Calculations on cubic perovskite CaSnO3 (space group Pm-3m) with r2SCAN yield an electron effective mass of 0.23 electron masses.
Calculations on ordered CdSe0.25Te0.75 (space group No. 156) (under biaxial strain of +2% in the (0001) plane) with PBE yield a mean in-plane stress, positive in tension of 1.256 GPa.
Calculations on BiRuO3 (space group R3c) (+2.25% shear strain between [0001] and [1-100]) with SevenNet-l3i5 (machine-learned potential) yield an energy relative to the unstrained cell of 1.118 meV/atom and a shear stress of 1.243 GPa.
With PBEsol, we obtain for O6 Sn1 Sr2 Ti1 (space group No. 83) a density of 5.787 g/cm³, a mean distance to the nearest neighbour of 2.100 Å, a lattice constant a of 5.584 Å, a lattice constant c of 4.029 Å and a mean distance from the Ti site to its 6 nearest neighbours of 1.968 Å.
With PBE, we obtain for Ruddlesden-Popper Sr2SnO4 (space group I4/mmm) a density of 5.520 g/cm³, a mean distance to the nearest neighbour of 2.166 Å, a lattice constant a of 4.118 Å, a lattice constant c of 12.70 Å and a mean distance from the Sr site to its 9 nearest neighbours of 2.798 Å. In experiments on it, a = 4.053, c = 12.6 Å (powder XRD).
With PBE+D3(BJ), we obtain for As1 Ga1 In2 Sb2 (space group No. 44) a volume of 31.0 Å³ per atom.
With PBE, we obtain for Cr1 Pt1 Se2 (space group No. 164) a volume of 18.4 Å³ per atom.
Calculations on Sb (space group No. 65) with PBE yield a density of states within about 0.4 eV of the Fermi level of 0.526 states/eV per atom.
Calculations on zinc-blende ZnS (space group No. 216) (under biaxial strain of +3% in the (001) plane) with PET-OMat-S (machine-learned potential) yield an energy relative to the unstrained cell of 9.698 meV/atom and a mean in-plane stress, positive in tension of 2.474 GPa.
With r2SCAN, we obtain for Al1 La2 O6 Sc1 (space group No. 12) (under biaxial strain of +3% in the (100) plane) a volume of 12.5 Å³ per atom.
Calculations on WMoO6 (space group Imma) with LDA yield a volume of 13.6 Å³ per atom.
With LDA, we obtain for Ir1 Ni2 Pd1 Si4 (space group No. 6) a density of states within about 0.2 eV of the Fermi level of 0.242 states/eV per atom.